r2SCAN+rVV10 predicts that CoAgAl<sub>2</sub> [No. 67] has a volume per atom of 13.6 A^3/atom. DFT-PBEsol predicts that zinc oxide [No. 8] has a volume per atom of 11.9 A^3/atom. Experiment gives ZnO (P63mc) a volume of 11.90 Å³/atom (293 K, diffraction). DFT-PBEsol predicts that Rh2Pt4In7Sn [Pm] has a volume per atom of 20.5 A^3/atom. LDA+U gives LaTiSnO6 [I-4] a volume per atom of 13.3 A^3/atom. r2SCAN+SOC predicts that YCu<sub>2</sub>Zn [No. 62] has a volume per atom of 16.6 A^3/atom. DFT-HSE06 predicts that InAlPAs [No. 8] has a volume per atom of 24.1 A^3/atom. DFT-HSE06 gives Sn<sub>4</sub>Hg<sub>2</sub>S<sub>3</sub>Te<sub>3</sub> [No. 6] a volume per atom of 29.7 A^3/atom. DFT-r2SCAN predicts that Tb2Fe2CSi2 [C2/m] has a volume per atom of 15.3 A^3/atom. DFT-PBEsol gives Ag<sub>3</sub>Au [No. 59] a volume per atom of 16.8 A^3/atom. PET-MAD-S 1.6 (machine-learned potential) gives ScIn<sub>2</sub>N<sub>3</sub> [No. 71] a volume per atom of 12.1 A^3/atom. DFT-r2SCAN gives La<sub>2</sub>Cu<sub>5</sub>Au [No. 38] a volume per atom of 19.6 A^3/atom. DFT-r2SCAN gives Sc<sub>3</sub>Ru<sub>2</sub>Co [No. 123] a volume per atom of 15.8 A^3/atom. DFT-PBEsol predicts that BaZn<sub>2</sub>Sb<sub>2</sub> [No. 164] has a volume per atom of 28.0 A^3/atom. AM05 gives InGaSe<sub>2</sub> [No. 31] a volume per atom of 24.6 A^3/atom. DFT-HSE06 gives CsLi<sub>3</sub>Ta<sub>3</sub>NbS<sub>12</sub> [No. 148] a volume per atom of 19.7 A^3/atom. DFT-PBEsol predicts that ScVP<sub>2</sub>O<sub>8</sub> [No. 12] has a volume per atom of 11.2 A^3/atom. DFT-PBEsol predicts that Sr<sub>2</sub>CaIr [No. 62] has a volume per atom of 32.0 A^3/atom. DFT-r2SCAN predicts that W<sub>4</sub>Mo<sub>5</sub> [No. 139] has a volume per atom of 15.8 A^3/atom. DFT-PBEsol predicts that Sr<sub>2</sub>AgPdAu<sub>8</sub> [No. 187] has a volume per atom of 20.3 A^3/atom. HSEsol predicts that Y<sub>2</sub>ScC [No. 15] has a volume per atom of 23.0 A^3/atom. MACE-MPA-0+D3(BJ) (machine-learned potential) gives lanthanum tantalate [No. 88] a volume per atom of 14.1 A^3/atom. Experiment gives LaTaO4 (Cmc21) a volume of 13.61 Å³/atom (diffraction). DFT-r2SCAN gives V<sub>2</sub>WSiGe<sub>5</sub> [No. 1] a volume per atom of 14.3 A^3/atom. PET-OMat-S (machine-learned potential) gives LaCeNi<sub>2</sub>Bi<sub>2</sub> [No. 115] a volume per atom of 24.7 A^3/atom. DFT-r2SCAN predicts that Ti₄InSiC₂ [P6̄m2] has a volume per atom of 13.9 A^3/atom. DFT-r2SCAN gives Au<sub>6</sub>Ag<sub>5</sub>Sn [No. 12] a volume per atom of 17.9 A^3/atom. DFT-PBEsol predicts that LaCo<sub>2</sub>P<sub>2</sub> [No. 129] has a volume per atom of 14.5 A^3/atom. r2SCAN+rVV10 predicts that BaScAgS<sub>2</sub>Se [No. 63] has a volume per atom of 23.6 A^3/atom. DFT-PBEsol predicts that Zr<sub>4</sub>HF<sub>3</sub> [No. 121] has a volume per atom of 15.0 A^3/atom. DFT-r2SCAN gives Fe<sub>3</sub>CoPdNi<sub>3</sub> [No. 25] a volume per atom of 11.7 A^3/atom. DFT-r2SCAN predicts that Cu<sub>2</sub>ZnSiS<sub>3</sub>Te [No. 8] has a volume per atom of 19.8 A^3/atom. DFT-r2SCAN gives RbAu<sub>3</sub>Se<sub>2</sub> [No. 164] a volume per atom of 29.6 A^3/atom. When it is measured, the volume is 28.17 Å³/atom (diffraction). EAM (force field) predicts that TaCo<sub>4</sub> [No. 87] has a volume per atom of 12.2 A^3/atom.